| compound | space group | functional | remark | result | measured |
|---|---|---|---|---|---|
| Mn2PtZn | P4mm | LAK | not the ground state | total magnetic moment per atom 1.82 μ_B/atom | - |
| Ge2Se3Sn | Cm, No. 8 | HSE06@PBE | - | calculated VBM–CBM gap 0.48 eV | - |
| Cd3S3SeZn | Imm2, No. 44 | Stillinger-Weber (force field) | - | bulk modulus B 65 GPa | - |
| NbO2 (niobium dioxide) | Pa-3, No. 205 | r²SCAN | - | mean atomic volume 10.8 Å³/atom | NbO2 (I41/a): volume = 11.72 Å³/atom (diffraction) |
| MoS2Se2W | P3m1, No. 156 | rev-vdW-DF2 | - | formation energy per atom -0.80 eV atom⁻¹ | - |
| Ag3LiO2 | Ibam, No. 72 | PBE | - | hole eff. mass (directional harmonic avg.) 0.514 m_e | - |
| CMoNZr | P3m1, No. 156 | vdW-DF-cx | - | D(E) averaged from about 0.2 eV below to about 0.2 eV above EF 0.700 states/eV per atom; mean Fermi speed 3.203 10⁵ m/s | - |
| VC (vanadium monocarbide) | P-6m2, No. 187 | r²SCAN | - | density of states at the Fermi energy 1.039 states/eV per atom; mean Fermi speed 2.756 10⁵ m/s | - |